{"formula": "H₆PtRb₂", "sg": "No. 225", "case": "(110) slab, 6.0 Å film", "xc": "hybrid DFT (HSE06)", "calculated direct band gap [eV]": 5.029}
{"formula": "ordered LiBr₀.₅I₀.₅", "sg": "No. 8", "case": "(010) slab, 10.8 Å film", "xc": "HLE16", "calculated direct band gap [eV]": 6.147}
{"formula": "rutile TiO2", "sg": "P42/mnm", "xc": "DFT (LDA)", "calculated direct band gap [eV]": 1.732, "experimental value": "smallest direct gap 3.2 eV (rutile)"}
{"formula": "Mg3N2", "sg": "R-3c", "case": "(11-20) surface, 10.8 Å film", "xc": "DFT (r2SCAN)", "calculated direct band gap [eV]": 0.862, "experimental value": "bulk Mg3N2 (Ia-3): band gap 2.8 eV"}
{"formula": "ordered AlP₀.₅Sb₀.₅", "sg": "No. 160", "case": "(112̄0) slab, 6.2 Å film", "xc": "HSEsol", "calculated direct band gap [eV]": 0.599}
{"formula": "Be₂MgS₃", "sg": "No. 9", "xc": "hybrid DFT (HSE06)", "calculated direct band gap [eV]": 4.376}
{"formula": "Cl₂H₂MgO", "sg": "No. 62", "case": "(100) slab, 13.2 Å film", "xc": "hybrid DFT (HSE06)", "calculated direct band gap [eV]": 6.418}
{"formula": "Pt₃SSe₂Te₃", "sg": "No. 8", "case": "two-dimensional structure, 1 layer", "xc": "rev-vdW-DF2", "calculated direct band gap [eV]": 1.125}
{"formula": "NaPSe₃", "sg": "No. 2", "xc": "DFT-PBEsol", "calculated direct band gap [eV]": 1.321}
{"formula": "HfSTe", "sg": "No. 156", "case": "two-dimensional structure, 3 layers", "xc": "HSE12s", "calculated direct band gap [eV]": 1.181}
{"formula": "Cs₂H₆Si", "sg": "No. 164", "case": "(112̄0) slab, 5.7 Å film", "xc": "hybrid DFT (HSE06)", "calculated direct band gap [eV]": 2.674}
{"formula": "Ge₂Si₃Sn", "sg": "No. 119", "case": "(100) slab, 8.0 Å film, hydrogen-capped", "xc": "hybrid DFT (HSE06)", "calculated direct band gap [eV]": 1.338, "surface energy referenced to the bulk and molecular H₂ [J m⁻²]": 0.177}